DFT results

PdPt3 [R-3m] by EAM (force field) → elastic constant C44 56.03 GPa, Poisson's ratio (Hill average) 0.392, longitudinal speed of sound in a polycrystal 4.308 km/s, transverse speed of sound in a polycrystal 1.815 km/s, elastic Debye temperature 248.3 K
SrVP2 [I4/mmm] by PET-OMat-S (machine-learned potential) → elastic constant C44 48.53 GPa
Ag3O2Rb [P-3m1] by DFT (PBE) → elastic constant C44 0.89 GPa
Ge9Sn [R3m] by DFT (PBE) → elastic constant C44 35.21 GPa, Poisson's ratio (Hill average) 0.220, Vickers hardness (empirical estimate) 5.725 GPa, longitudinal speed of sound in a polycrystal 4.566 km/s, transverse speed of sound in a polycrystal 2.736 km/s, elastic Debye temperature 306.9 K
AsGa3Sb2 [I-4m2] by DFT (LDA) (remark: doubtful) → elastic constant C44 41.70 GPa, Poisson's ratio (Hill average) 0.270, Vickers hardness (empirical estimate) 4.912 GPa, longitudinal speed of sound in a polycrystal 4.276 km/s, transverse speed of sound in a polycrystal 2.400 km/s, elastic Debye temperature 268.9 K
HfZrSnO6 [P3m1] by SevenNet-0 (machine-learned potential) → elastic constant C44 141.0 GPa, Poisson's ratio (Hill average) 0.321, longitudinal speed of sound in a polycrystal 6.408 km/s, transverse speed of sound in a polycrystal 3.288 km/s, elastic Debye temperature 488.4 K
AgAuPd6Sn4 [P-3m1] by PET-MAD-S 1.6 (machine-learned potential) → elastic constant C44 18.63 GPa, Poisson's ratio (Hill average) 0.407, longitudinal speed of sound in a polycrystal 3.624 km/s, transverse speed of sound in a polycrystal 1.438 km/s, elastic Debye temperature 187.2 K
stishovite (SiO2) [P42/mnm] by DFT (PBE) → elastic constant C44 231.2 GPa, transverse speed of sound in a polycrystal 7.002 km/s, elastic Debye temperature 1150 K [expt.: C44 = 258 GPa (stishovite, Brillouin scattering), transverse speed of sound = 7.17 km/s (at room temperature, by ultrasonic measurement, on a sintered polycrystal), Debye temperature = 1217 K (stishovite, 298 K, from elastic constants, from room-temperature elastic moduli)]
Al4C4Nb [P-3m1] by SevenNet-0 (machine-learned potential) → elastic constant C44 83.66 GPa, Poisson's ratio (Hill average) 0.289, longitudinal speed of sound in a polycrystal 8.609 km/s, transverse speed of sound in a polycrystal 4.687 km/s, elastic Debye temperature 687.4 K
C5PbSi4 [R3m] by PET-MAD-S 1.6 (machine-learned potential) → elastic constant C44 104.7 GPa, Poisson's ratio (Hill average) 0.210, longitudinal speed of sound in a polycrystal 8.071 km/s, transverse speed of sound in a polycrystal 4.891 km/s, elastic Debye temperature 705.9 K
SnSi2Ge3 [P3m1] by GFN1-xTB (tight binding) → elastic constant C44 26.80 GPa, Poisson's ratio (Hill average) 0.302, Vickers hardness (empirical estimate) 4.769 GPa, longitudinal speed of sound in a polycrystal 5.022 km/s, transverse speed of sound in a polycrystal 2.674 km/s, elastic Debye temperature 305.8 K
Ca2FeLaO6 [R-3] by PET-OMat-S (machine-learned potential) → elastic constant C44 42.07 GPa, Poisson's ratio (Hill average) 0.302, longitudinal speed of sound in a polycrystal 6.062 km/s, transverse speed of sound in a polycrystal 3.231 km/s, elastic Debye temperature 449.7 K
fluorite-type AuGa2 by DFT (LDA) → elastic constant C44 23.94 GPa
RuNiSi4 [R-3m] by PET-OMat-S (machine-learned potential) → elastic constant C44 36.71 GPa
rock-salt BrNa [Fm-3m] by DFT (LDA) → elastic constant C44 10.05 GPa, Poisson's ratio (Hill average) 0.274, longitudinal speed of sound in a polycrystal 3.599 km/s, transverse speed of sound in a polycrystal 2.009 km/s, elastic Debye temperature 229.9 K [expt.: C44 = 9.7 GPa (rock-salt, single crystal, 293 K), Poisson's ratio = 0.26 (cubic, polycrystal, 293 K), longitudinal speed of sound = 3.28 km/s (at 298 K), transverse speed of sound = 1.928 km/s (rock salt, 298 K, Hill average of single-crystal elastic constants, ultrasonic pulse), Debye temperature = 224.6 K (from elastic constants, ultrasonic elastic constants at low temperature)]
PbMgSeTe [P3m1] by PET-OMat-S (machine-learned potential) → elastic constant C44 1.45 GPa, Poisson's ratio (Hill average) 0.462, longitudinal speed of sound in a polycrystal 2.692 km/s, transverse speed of sound in a polycrystal 0.716 km/s, elastic Debye temperature 72.68 K
Al3Ir2Ti [P-3m1] by MACE-MPA-0 (machine-learned potential) → elastic constant C44 51.97 GPa, Poisson's ratio (Hill average) 0.318, longitudinal speed of sound in a polycrystal 4.874 km/s, transverse speed of sound in a polycrystal 2.516 km/s, elastic Debye temperature 340.1 K
Al3Ir2Rh [P4/mmm] by DFT (PBE) → elastic constant C44 120.4 GPa, Drude plasma energy (mean over directions) 4.279 eV, Drude plasma energy (in the basal plane) 4.287 eV, Drude plasma energy (along c) 4.264 eV, resistivity times mean free path, ρλ (mean over directions) 21.81 10⁻¹⁶ Ω m², resistivity times mean free path, ρλ (in the basal plane) 20.66 10⁻¹⁶ Ω m²
Cd2GeO6Sn [R3] by MACE-MPA-0 (machine-learned potential) → elastic constant C44 70.18 GPa, Poisson's ratio (Hill average) 0.290, longitudinal speed of sound in a polycrystal 5.904 km/s, transverse speed of sound in a polycrystal 3.210 km/s, elastic Debye temperature 468.9 K
NaLaPt10 [P6/mmm] by PET-OMat-S (machine-learned potential) → elastic constant C44 72.60 GPa
Hg5S3Se2 [R3m] by PET-MAD-S 1.6+D3(BJ) (machine-learned potential) → elastic constant C44 10.04 GPa
AlCHfTa [P-3m1] by PET-OMat-S (machine-learned potential) → elastic constant C44 112.6 GPa
CoW [P-6m2] by SevenNet-0 (machine-learned potential) → elastic constant C44 74.13 GPa, Poisson's ratio (Hill average) 0.412, longitudinal speed of sound in a polycrystal 5.373 km/s, transverse speed of sound in a polycrystal 2.079 km/s, elastic Debye temperature 295.9 K
LaZn [Pm-3m] by DFT (PBE) → elastic constant C44 39.74 GPa, Poisson's ratio (Hill average) 0.265, longitudinal speed of sound in a polycrystal 3.611 km/s, transverse speed of sound in a polycrystal 2.042 km/s, elastic Debye temperature 226.7 K
C2NbSiTa2 [P-3m1] by MACE-MPA-0 (machine-learned potential) → elastic constant C44 51.83 GPa, Poisson's ratio (Hill average) 0.341, longitudinal speed of sound in a polycrystal 5.002 km/s, transverse speed of sound in a polycrystal 2.455 km/s, elastic Debye temperature 346.7 K
GaP [P-6m2] by DFT (LDA) → elastic constant C44 9.59 GPa, Poisson's ratio (Hill average) 0.310 [expt.: GaP (F-43m): Poisson's ratio = 0.244 (isotropic average of measured elastic constants)]
Ga3NP2 [P3m1] by DFT (PBEsol) → elastic constant C44 50.07 GPa, Poisson's ratio (Hill average) 0.275, Vickers hardness (empirical estimate) 7.917 GPa, longitudinal speed of sound in a polycrystal 6.046 km/s, transverse speed of sound in a polycrystal 3.370 km/s, elastic Debye temperature 433.7 K
Au [Fm-3m] by DFT (PBEsol) → elastic constant C44 36.70 GPa, Poisson's ratio (Hill average) 0.433, longitudinal speed of sound in a polycrystal 3.295 km/s, transverse speed of sound in a polycrystal 1.133 km/s, elastic Debye temperature 149.3 K [expt.: C44 = 42 GPa (fcc), Poisson's ratio = 0.44 (polycrystal, 295 K), longitudinal speed of sound = 3240 m/s (293 K, hard-drawn), transverse speed of sound = 1200 m/s (293 K, hard-drawn), Debye temperature = 165 K (fcc, 0 K, calorimetric)]
hexagonal-diamond Ge by PET-MAD-S 1.6 (machine-learned potential) → elastic constant C44 30.96 GPa, Poisson's ratio (Hill average) 0.237, Vickers hardness (empirical estimate) 5.742 GPa, longitudinal speed of sound in a polycrystal 4.590 km/s, transverse speed of sound in a polycrystal 2.695 km/s, elastic Debye temperature 312.6 K [expt.: Ge (Fd-3m): Poisson's ratio = 0.28, longitudinal speed of sound = 5.4 km/s, transverse speed of sound = 3.18 km/s (298 K, quasi-isotropic), Debye temperature = 374 K (compiled low-temperature limit); Ge (diamond, Fd-3m): Knoop hardness = 800 kgf/mm², or 7.85 GPa (298 K)]
N5Nb2Ta2Ti [R3m] by PET-OMat-S (machine-learned potential) → elastic constant C44 153.6 GPa
AsBaNi2P [I4mm] by MACE-MPA-0 (machine-learned potential) → elastic constant C44 34.85 GPa, Poisson's ratio (Hill average) 0.307, longitudinal speed of sound in a polycrystal 4.282 km/s, transverse speed of sound in a polycrystal 2.259 km/s, elastic Debye temperature 280.3 K
Fe2Co2Ni [I4mm] by MACE-MPA-0 (machine-learned potential) → elastic constant C44 97.72 GPa